DFT results

With PBEsol, we obtain for B1 GeC an average volume per atom of 10.2 Å^3/atom.
With PBE, we obtain for NaPt₃Al in P6/mmm, no. 191 an average volume per atom of 17.5 Å^3/atom.
Calculations on ZnGeN₂ in P3m1, no. 156 (+0.75% biaxial strain in the (0001) plane) with PBEsol yield an average volume per atom of 11.7 Å^3/atom. In experiments on unstrained ZnGeN2 (Pna21), the volume is 11.40 Å³/atom (diffraction).
Calculations on ScYO3 in P3m1 with PBE yield an average volume per atom of 12.6 Å^3/atom.
Calculations on InScAsCl in R3m, no. 160 (at 8 GPa) with r2SCAN+rVV10 yield an average volume per atom of 23.5 Å^3/atom.
Calculations on Sr2HfPbO6 in P4/mmm with r2SCAN yield an average volume per atom of 14.5 Å^3/atom.
Calculations on PbSrTiSnO₆ in P4/mmm, no. 123 with vdW-DF-C09 yield an average volume per atom of 12.9 Å^3/atom.
With LDA, we obtain for In₃GaAs₄ in R3m, no. 160 (+1.6% biaxial strain in the (0001) plane) an average volume per atom of 26.7 Å^3/atom.
Calculations on hexagonal close-packed Ni (at 4.5 GPa) with MEAM (force field) yield an average volume per atom of 10.7 Å^3/atom. Experimentally, Ni (Fm-3m) at ambient pressure has a volume of 10.94 Å³/atom (293 K, diffraction).
Calculations on TaTi3Si4 in Pmmm (at 1.5 GPa) with PET-MAD-S 1.6 (machine-learned potential) yield an average volume per atom of 14.6 Å^3/atom.
With optB88-vdW, we obtain for BP in P63/mmc an average volume per atom of 16.4 Å^3/atom. Experiment gives BP (F-43m) a volume of 11.77 Å³/atom (diffraction).
With SevenNet-l3i5 (machine-learned potential), we obtain for Mg₂SSe in P6₃mc, no. 186 an average volume per atom of 25.0 Å^3/atom.
Calculations on Sr₂ZrNbO₆ in P4/mmm, no. 123 with AM05 yield an average volume per atom of 13.6 Å^3/atom.
Calculations on CdZnSeTe in P3m1, no. 156 with Stillinger-Weber (force field) yield an average volume per atom of 27.8 Å^3/atom.
With MACE-MPA-0 (machine-learned potential), we obtain for Na₉Ga₄ in Cmcm, no. 63 (+2% biaxial strain in the (001) plane) an average volume per atom of 27.5 Å^3/atom.
With PBE, we obtain for Pb₂TiSnO₆ in I4/m, no. 87 an average volume per atom of 13.4 Å^3/atom.